BaLaIn4 [#191] by HSE06 (remark: doubtful: it relaxed to a cell whose proportions differ from the given one's by over 8%) => highest zone-center phonon frequency of the computed cell 170.0 cm⁻¹
AgAl4 [#166] by vdW-DF2 => atomic volume 18 A^3/atom
Ca2MnO2Cl2 [#139] by LDA+U => net magnetic moment μ 0.7 μB/atom
Cs3AgMoWO8 [#156] by r²SCAN => formation energy from the elements -2.1 eV per atom
In3AlP3As [#160] by r²SCAN (remark: without LO-TO splitting) => highest-frequency Γ mode without LO–TO splitting 433 cm⁻¹
TaAsO5 [#129] by SevenNet-0 (machine-learned potential) => atomic volume 13 A^3/atom
FePTe [#14] by HSE06 => formation energy from the elements -0.1 eV per atom
InBSb2 [#115], uniaxially strained by +1.6% along [001] by TM => density of states N(E) averaged over approximately E_F ± 0.2 eV 0.147 states/eV per atom, ΔE vs. the undeformed cell 1.552 meV atom⁻¹, uniaxial stress (+ tensile, − compressive) 1.167 GPa
In2Sb2S3Se3 [#160], -2% equibiaxial strain in (0001) by rVV10 => atomic volume 25 A^3/atom
MgCd2ZnTe4 [#160] by r²SCAN+rVV10+SOC => m_e* 0.11 m_e
L12 Ni3Al by WC => density of states N(E) averaged over approximately E_F ± 0.2 eV 1.079 states/eV per atom, mean Fermi speed 2.173 10⁵ m/s, spin polarization near E_F -17.59 %, largest single-site spin moment (m_max) 0.148 μB; vs lab value: ordered moment 0.075 μB (cubic Cu3Au type (L1_2), for Ni, magnetisation)
ScTiCo4 [#216] by r²SCAN+rVV10 => atomic volume 12 A^3/atom